{"formula": "Sn2Rh", "sg": "#140", "case": "(110) plane strained biaxially by +2%", "xc": "PBEsol", "mean atomic volume [Å3/atom]": 19.8, "lab value": "unstrained Sn2Rh (I4/mcm): volume = 19.37 Å³/atom (diffraction)"}
{"formula": "NbTa3Se8", "sg": "#166", "xc": "BEEF-vdW", "mean atomic volume [Å3/atom]": 24.2}
{"formula": "magnesium antimonate", "sg": "#12", "xc": "r2SCAN", "mean atomic volume [Å3/atom]": 12.3, "lab value": "MgSb2O6 (P42/mnm): volume = 10.97 Å³/atom (diffraction)"}
{"formula": "Fe3Sr2O5", "sg": "#65", "xc": "PET-OMat-S (machine-learned potential)", "mean atomic volume [Å3/atom]": 14.5}
{"formula": "pyrite palladium diselenide", "xc": "PBEsol", "mean atomic volume [Å3/atom]": 19.4, "lab value": "PdSe2 (Pbca): volume = 21.20 Å³/atom (diffraction)"}
{"formula": "MgH2CdO2Cl2", "sg": "#156", "xc": "HSE06", "mean atomic volume [Å3/atom]": 14.4}
{"formula": "Zr3C2N", "sg": "#164", "xc": "r2SCAN+SOC", "mean atomic volume [Å3/atom]": 12.8}
{"formula": "Pt4HfSe9Te", "sg": "#156", "case": "(0001) plane strained biaxially by +2.4%", "xc": "r2SCAN+rVV10+SOC", "mean atomic volume [Å3/atom]": 22.6}